According to DFT-HSE06, orthorhombic Gd3AlO6 in Cmc21 has a calculated min. direct gap of 5.91 eV.
At the DFT-HSE06 level, Cd2SbI in I-42d shows a calculated min. direct gap of 1.50 eV and a calculated band gap with SOC of 1.26 eV.
At the DFT-HSE06 level, GaS in R-3m shows a calculated min. direct gap of 2.58 eV and a calculated band gap with SOC of 2.41 eV. Experiment gives GaS (3-layer polytype, R-3m) a band gap of 2.55 eV (film, room-temperature photoluminescence).
According to DFT-HSE06, cubic Na2Sn2Se3 in I213 has a calculated min. direct gap of 1.30 eV and a calculated band gap with SOC of 1.07 eV.
According to DFT-HSE06, CuCrAs2S6 in C2 has a calculated min. direct gap of 1.83 eV.
According to r2SCAN+rVV10, monoclinic CsAsSe3 in P21 has a calculated min. direct gap of 1.58 eV.
At the r2SCAN+rVV10 level, trigonal Li3CeBi2 in P-3m1 shows a calculated min. direct gap of 0.70 eV and a calculated band gap with SOC of 0.24 eV.
According to DFT-HSE06, orthorhombic InGa2N3 in Cmc21 has a calculated min. direct gap of 2.16 eV.
At the DFT-HSE06 level, rhombohedral YCu3S3 in R-3 shows a calculated min. direct gap of 2.52 eV and a calculated band gap with SOC of 2.21 eV. When YCu3S3 (trigonal, P-3) is measured, the band gap is 1.78 eV (conductivity).
At the HSEsol level, hexagonal Ca3PbBr8 in P63mc shows a calculated min. direct gap of 4.93 eV, a density ρ of 3.82 g/cm³ and a signed distance to the hull of all other phases (positive above) of 9 meV per atom.
At the DFT-HSE06 level, GdO(NO2) in Cmme shows a calculated min. direct gap of 3.71 eV and a calculated band gap with SOC of 3.71 eV.
According to DFT-HSE06, NdInO3 in Pnma (remark: 4f levels left out) has a calculated min. direct gap of 4.24 eV and a calculated band gap with SOC of 4.23 eV. When it is measured, the optical gap is 4.13 eV (powder, diffuse reflectance).
According to DFT-HSE06, trigonal Ba8Ti3Nb4O24 in P-3m1 has a calculated min. direct gap of 3.51 eV, a density ρ of 6.25 g/cm³ and a signed distance to the hull of all other phases (positive above) of 10 meV per atom.
According to HSE06+D3, monoclinic Cs4Sb2O5 in Cm has a calculated min. direct gap of 3.80 eV, a calculated band gap with SOC of 3.79 eV, a density ρ of 5.00 g/cm³ and a signed distance to the hull of all other phases (positive above) of 12 meV per atom.
At the DFT-HSE06 level, ZnAs2O4 in P21/c shows a calculated min. direct gap of 5.03 eV.
At the DFT-HSE06 level, triclinic VSi23O48 in P1 shows a calculated min. direct gap of 3.10 eV.
According to DFT-HSE06, monoclinic RbCO2N5 in Cc has a calculated min. direct gap of 4.27 eV and a calculated band gap with SOC of 4.27 eV.
At the DFT-HSE06 level, orthorhombic barium metaniobate in Pmma shows a calculated min. direct gap of 3.90 eV. Experiment gives BaNb2O6 (C2221) a band gap of 3.84 eV (powder, diffuse reflectance).
According to DFT-HSE06, monoclinic RbCu2(SO4)2(OH)·H2O in Cm has a calculated min. direct gap of 4.14 eV.
According to DFT-HSE06, rhombohedral NaPrSe2 in R-3m (remark: 4f levels left out) has a calculated min. direct gap of 3.26 eV.
At the DFT-HSE06 level, monoclinic LSO in C2/c shows a calculated min. direct gap of 6.16 eV, a density ρ of 6.98 g/cm³ and a signed distance to the hull of all other phases (positive above) of 15 meV per atom. Experiment gives Lu2SiO5 (monoclinic C2/c) an optical gap of 6.22 eV (single crystal, 298 K, Ce-doped, (001) plate, linear extrapolation of absorption edge, optical transmission).
According to DFT-HSE06, triclinic Sc4Hf3O12 in P-1 has a calculated min. direct gap of 6.09 eV and a calculated band gap with SOC of 5.98 eV.
According to DFT-HSE06, orthorhombic SrZn2O3 in Pmn21 has a calculated min. direct gap of 3.25 eV, a density ρ of 5.31 g/cm³ and a signed distance to the hull of all other phases (positive above) of 62 meV per atom.
According to DFT-HSE06, orthorhombic SrFeSbO5 in Pbam has a calculated min. direct gap of 3.15 eV.
According to DFT-HSE06, monoclinic AgGaTeS in Cc has a calculated min. direct gap of 1.63 eV and a calculated band gap with SOC of 1.56 eV.
At the DFT-HSE06 level, orthorhombic BaCdS2 in Pnma shows a calculated min. direct gap of 2.64 eV and a calculated band gap with SOC of 2.64 eV.
According to DFT-HSE06, CuAlGeSe4 in I-4 has a calculated min. direct gap of 2.13 eV and a calculated band gap with SOC of 1.91 eV. As measured, CuAlGeSe4 (tetragonal) has a band gap of 2.34 eV.
According to DFT-HSE06, Sc2Ge2O7 in Fd-3m has a calculated min. direct gap of 5.74 eV and a calculated band gap with SOC of 5.63 eV.
At the DFT-HSE06 level, HgZn4Se5 in R3m shows a calculated min. direct gap of 1.26 eV.
According to DFT-HSE06, Cs3CdTe3 in C2/m has a calculated min. direct gap of 1.71 eV.
At the DFT-HSE06 level, triclinic K2LiTa6O12(PO4)3 in P1 shows a calculated min. direct gap of 4.79 eV, a calculated band gap with SOC of 4.70 eV, a density ρ of 5.17 g/cm³ and a signed distance to the hull of all other phases (positive above) of -8 meV per atom.
According to DFT-HSE06, monoclinic strontium azide in P21/m has a calculated min. direct gap of 5.20 eV and a calculated band gap with SOC of 5.20 eV.